Calculated properties

Pt₂La₃Ge₄ (C2/m) by LDA (remark: doubtful: it includes the strain energy of another functional's geometry) => E_f -1.01 eV atom⁻¹
Cd₂Zn₂Pt₄La₃ (Imm2) by PET-OMAD-S (machine-learned potential) => E_f -0.80 eV atom⁻¹
La₈Si₇Ge (Cm) by HSE06 => E_f -0.84 eV atom⁻¹
Lu2Si2O7 (P21/c) by PBEsol+D3 (remark: doubtful: it includes the strain energy of another functional's geometry) => E_f -3.31 eV atom⁻¹
Ba3Ga2Ge2 (Immm) by WC (remark: doubtful: it includes the strain energy of another functional's geometry) => E_f -0.68 eV atom⁻¹
Ti2CrGa2 (P4/mbm) by MACE-MPA-0 (machine-learned potential) => E_f -0.24 eV atom⁻¹
CuAu₃Hf₂ (P4mm) by r2SCAN+rVV10 => E_f -0.48 eV atom⁻¹
SnZrO₄ (I4₁md) by r2SCAN => E_f -2.79 eV atom⁻¹
Rb₂Sb₂Al₂O₇ (P-3m1) by r2SCAN => E_f -2.39 eV atom⁻¹
Al₂Ag₃Au₃ (P-62m) by PET-OMat-S (machine-learned potential) => E_f -0.24 eV atom⁻¹
WPt2Si3 (Pmc21) by LDA (remark: doubtful: it includes the strain energy of another functional's geometry) => E_f -0.60 eV atom⁻¹
RhGa4 (P-421c) by SevenNet-0 (machine-learned potential) (remark: doubtful: it relaxed to a cell whose proportions differ from the given one's by over 8%) => E_f -0.37 eV atom⁻¹
MnP-type NiSi by r2SCAN => E_f -0.48 eV atom⁻¹ [experiment: formation enthalpy = -86.3 kJ/mol]
BaNiGe (Cmce) by r2SCAN+rVV10 => E_f -0.54 eV atom⁻¹
UCs₂I₆ (Fm-3m) by HSE06 (remark: doubtful: it includes the strain energy of another functional's geometry) => E_f -1.47 eV atom⁻¹
Ag₅MgSr (I-4m2) by PBEsol => E_f -0.21 eV atom⁻¹
NiPd5C2 (C2) by r2SCAN+rVV10 (remark: doubtful: it includes the strain energy of another functional's geometry) => E_f 0.16 eV atom⁻¹
VZn₂O₄ (Fd-3m) by PBEsol => E_f -1.81 eV atom⁻¹
TaWGe (P-62m) by PET-OMat-S (machine-learned potential) => E_f -0.12 eV atom⁻¹
Na₂KH₃Cl₆ (C2/m) by PET-OMAD-S (machine-learned potential) => E_f -1.23 eV atom⁻¹
BiGaRbH (P3m1) by HSE06 => E_f -0.30 eV atom⁻¹
Hf₃S₂SeTe₃ (R3), isolated sheet, thickness 1 layer by PET-MAD-S 1.6 (machine-learned potential) (remark: doubtful: it includes the strain energy of another functional's geometry) => E_f -1.33 eV atom⁻¹
V₃Ti₅C₂N₂ (Cm) by PBEsol => E_f -0.99 eV atom⁻¹
ZrCuTlSe₃ (Cmcm) by r2SCAN+rVV10+SOC (remark: doubtful: it includes the strain energy of another functional's geometry) => E_f -1.00 eV atom⁻¹